Calculated properties

Within DFT (PBEsol), ZrSn2PtS8 (C2/m) is found to have a computed band gap of 0.64 eV.

Within HSE06@PBE, GaAlN2 (Cm) is found to have a computed band gap of 4.01 eV.

InGa$_{2}$N$_{3}$ (P-3m1) was studied in HSE06 hybrid DFT, where its computed band gap equals 1.70 eV.

Within GW (G0W0 from PBEsol), Cu$_{2}$O (Pn-3m) is found to have a computed band gap of 1.27 eV. Measurements on Cu2O (Pn-3m) find a band gap of 2.1 eV (cuprite).

Within HSE06 hybrid DFT, Y$_{2}$O$_{3}$ (R-3c) (lattice parameters set to In$_{2}$O$_{3}$ values) is found to have a computed band gap of 6.36 eV. In the lab, unstrained Y2O3 (cubic bixbyite, Ia-3) shows an optical gap of 5.71 eV (powder, diffuse reflectance).

Within GW (G0W0 from PBEsol), rock salt SrS (uniaxially strained by +1% along [001]) is found to have a computed band gap of 3.96 eV. Experimentally, unstrained SrS (Fm-3m) has a band gap of 4.32 eV (an indirect gap, at an unstated temperature).

Within HSE06@PBE, Ge$_{4}$SSe$_{2}$Te (Pm) (+1.12% [100]/[010] shear strain) is found to have a computed band gap of 1.07 eV.

Co$_{3}$RuSi$_{4}$ (R3) was studied in r2SCAN meta-GGA, where its computed band gap equals 0.00 eV.

ordered PbS0.25Se0.25Te0.5 (Pmm2, No. 25) (+1.6% biaxial strain in the (001) plane) was studied in r2SCAN meta-GGA, where its computed band gap equals 0.71 eV.

Within r2SCAN meta-GGA, hcp Ir (at p = 5 GPa) is found to have a computed band gap of 0.00 eV. Experiment gives Ir (phase not stated) at ambient pressure a band gap of 0 eV (metallic, no gap).

Bi3SbTe6 (R3m) (-2.4% biaxial strain in the (0001) plane, other dimensions held) was studied in PBE+D3(BJ), where its computed band gap equals 0.19 eV.

Within LAK, CuBF$_{4}$ (Cmcm) (lattice parameters set to NaBF$_{4}$ values) is found to have a computed band gap of 1.13 eV.

MoSTe (R3m) (under biaxial strain of +3% in the (0001) plane) was studied in GW (G0W0 from PBE), where its computed band gap equals 0.47 eV.

Within DFT (PBE), MgO (F-43m) is found to have a computed band gap of 3.49 eV. In experiments on MgO (Fm-3m), the band gap is 7.77 eV (reflectance).

argutite (GeO$_{2}$) was studied in HSE06 hybrid DFT, where its computed band gap equals 3.18 eV. When it is measured, the band gap is 4.68 eV (rutile).

An atomically thin sheet of GeSnS$_{2}$Se$_{2}$ (-2.4% uniaxial strain along the shortest lattice vector) was studied in HSEsol, where its computed band gap equals 0.85 eV.

SiGe (Imm2) was studied in r2SCAN+rVV10, where its computed band gap equals 0.58 eV. In the lab, Si0.5Ge0.5 (alloy, amorphous) shows an optical gap of 1.43 eV (film, hydrogenated a-Si,Ge:H, about 50 at.% Ge, magnetron sputtered, Tauc plot).

Within HSE06@PBE, Sn$_{2}$Ge$_{3}$Si$_{3}$ (Cm) (uniaxially strained by +2% along [100]) is found to have a computed band gap of 0.63 eV.

GeZrO4 (P-4m2) was studied in HSE06@PBE, where its computed band gap equals 2.31 eV.

TiSiO$_{4}$ (Pmma) was studied in TPSS, where its computed band gap equals 3.37 eV.

PbSrAsI (Pmm2) (at p = 1.5 GPa) was studied in DFT-LDA (remark: doubtful: the gap is so narrow that the bands may be crossed or inverted), where its computed band gap equals 0.05 eV.

Within DFT (PBEsol), ZnCdS$_{2}$ (Cm) (uniaxially strained by +1% along [001]) is found to have a computed band gap of 1.34 eV.

Within DFT-LDA, Sn$_{4}$Ag$_{3}$ (I4/mmm) is found to have a computed band gap of 0.00 eV.

Within DFT (PBE), Ti$_{2}$SiGe$_{3}$ (Cm) (lattice parameters set to Sn$_{2}$SiGe$_{3}$ values) is found to have a computed band gap of 0.00 eV.